Simulation summary

formula & symmetry & case & functional & remark & result & expt. \\
\hline
LiZnP & #216 & substitutional Pb impurity at the Li site, substitution level 1/16 & r2SCAN & - & calculated widest gap near the Fermi level 1.440 eV; calculated gap between filled and empty levels 0.000 eV & undoped LiZnP (F-43m): band gap = 2.04 eV (optical measurement at room temperature) \\
CdO & #225 & neutral native O interstitial, 32-site supercell & LDA & - & calculated gap between filled and empty levels 0.000 eV & - \\
Mg2AlN2I & I-4m2 & neutral N vacancy, 30-atom cell & r2SCAN & - & net spin moment of the cell 1 μB; largest spin moment on one atom 0.104 μB & - \\
ordered Sn0.2Ge0.8S0.2Te0.8 & #8 & neutral missing Ge atom (site 3 of 4), 30-site supercell & rVV10 & - & mean outward shift of the defect site's first shell of neighbours 0.034 Å; largest shift of a host atom 0.155 Å & - \\
In2GaAsSb2 & #156 & - & MACE-MPA-0 (machine-learned potential) & - & shear modulus (Hill average) 20.32 GPa; Young's modulus (Hill average) 53.14 GPa; elastic constant C11 78.93 GPa; elastic constant C12 31.72 GPa; elastic constant C13 26.68 GPa; elastic constant C33 86.26 GPa & - \\
B2PN & P-4m2 & - & GW (G0W0@PBE) & - & calculated band gap 1.3 eV & - \\
CuNbO3 & #12 & (100) surface, 7.6 Å thin film & HSE06 & - & ionization energy 6.5 eV & - \\
MgCdI4 & C2/m & sheet, 2 layers & r2SCAN+D4 & - & cleavage energy 0.2 J/m2 & - \\
ordered In1.5Al1.5N2P & #156 & neutral missing In atom (site 2 of 3), 36-site supercell & PBE+D3 & - & density of states within about 0.4 eV of the Fermi level 0.116 states/eV per atom & - \\
Ge2SiC3 & #8 & - & GFN1-xTB (tight binding) & - & calculated widest gap near the Fermi level 0.698 eV; calculated gap between filled and empty levels 0.698 eV & - \\
NbH & - & (001) film, ~8 Å thick, outermost H replaced by Br & revPBE & - & density of states within about 0.2 eV of the Fermi level 1.102 states/eV per atom & - \\
RuPd4AlI2 & I4/mmm & neutral I vacancy, 32-atom cell, from the pure elements & PBE & doubtful: it includes the strain energy of another functional's geometry & formation energy 1.2 eV & - \\
LiAg2Cd & #225 & - & PBE & - & formation energy -0.2 eV/atom & - \\
InAlO3 & P63/mmc & - & B3LYP & - & calculated widest gap near the Fermi level 4.418 eV; calculated gap between filled and empty levels 4.418 eV & - \\
Ge2Sb2S5 & #164 & sheet, number of layers: 2 & HSE06@PBE & - & ionization energy 5.6 eV & - \\
Ba2SrPbTi4O12 & Cm & - & PBE & - & mean electron effective mass 0.84 m_e & - \\